hybrid DFT (HSE06) predicts that RbKPb2S3 (Cc, monoclinic) has a calculated band gap of 2.5 eV.
DFT (r2SCAN) predicts that RbCuCoF6 (Cc, monoclinic) has a degree of spin polarisation of a current flowing in the best direction of 0.0 %, a maximum altermagnetic spin splitting of 0.00 eV and an average altermagnetic (AM) splitting of opposite-spin bands of 0.000 eV.
DFT (r2SCAN) predicts that VAs (P63/mmc, hexagonal) has a total magnetic moment per atom of 0.0 Bohr magnetons per atom.
DFT (PBE) predicts that CoMoTeO6 (P21212, orthorhombic) has a mean atomic volume of 14 Å³ per atom. Experimentally, CoMoTeO6 (P21212) has a volume of 12.94 Å³/atom (150 K, diffraction).
DFT (r2SCAN) predicts that HgF2 (I-4m2) has a total magnetic moment per atom of 0.0 Bohr magnetons per atom.
DFT (r2SCAN) predicts that Cr4NiB4H (Immm, orthorhombic) has a crystallographic density D_x of 6.38 g/cm3, a decomposition energy (negative if stable) of 50 meV atom⁻¹, an E_coh per atom of 4.86 eV atom⁻¹ and an electronic density of states at the Fermi level N(E_F) of 0.46 per eV per atom.
DFT (PBE) gives α-VIr (Cmmm, orthorhombic) a shear modulus of elasticity of 117.2 GPa and an elastic modulus (E) of 308 GPa.
DFT (r2SCAN) gives Na2CoP2O7 (P-1, triclinic) (element: Na) an energy above hull after full Na removal of 52 meV atom⁻¹.